Computed values

With GGA-PBE, we obtain for hexagonal titanium niobium nitride TiNbN2 (space group P-6m2, No. 187) (remark: doubtful: it includes the strain energy of another functional's geometry) an E_f of -1.26 eV/atom. Calculations on SnSiO4 (space group Cmmm) (+0.8% uniaxial strain along [100]) with GGA-PBEsol (remark: without LO-TO splitting) yield a maximum zone-center phonon frequency (no LO-TO splitting) of 819 cm^-1. With LAK, we obtain for monoclinic SbFeO2F2 (space group C2/c, No. 15) ((100)-plane biaxial strain: +2%) a total magnetic moment per atom of 0.00 μB per atom. With GGA-PBEsol, we obtain for orthorhombic tungsten tin sulfide WSnS4 (space group Imma, No. 74) (ε = +1% along [010], all other strain components zero) a density of states within about 0.4 eV of the Fermi energy of 0.389 states/eV per atom, an E_strain of 0.332 meV atom⁻¹ and an applied uniaxial stress (σ > 0 for tension) of 0.400 GPa. Calculations on trigonal copper scandium aluminum oxide Cu2ScAlO4 (space group P-3m1, No. 164) with GGA-PBE yield a calculated direct gap E_g,dir of 2.269 eV. With HSEsol+SOC, we obtain for tetragonal calcium cadmium oxide CaCdO2 (space group P4/mmm, No. 123) a calculated electronic band gap of 1.72 eV. In the lab, Cd0.5Ca0.5O (alloy, Fm-3m) shows an optical gap of 2.83 eV. Calculations on tetragonal ordered Cd0.5Mg2.5Sb2 (space group P-42m, No. 111) with BLYP yield a calculated electronic band gap of 0.00 eV. Calculations on orthorhombic indium monotelluride (space group Pnnm, No. 58) with PET-MAD-S 1.6 (machine-learned potential) (remark: doubtful: it relaxed to a cell whose proportions differ from the given one's by over 8%; without LO-TO splitting) yield a maximum zone-center phonon frequency (no LO-TO splitting) of 198 cm^-1.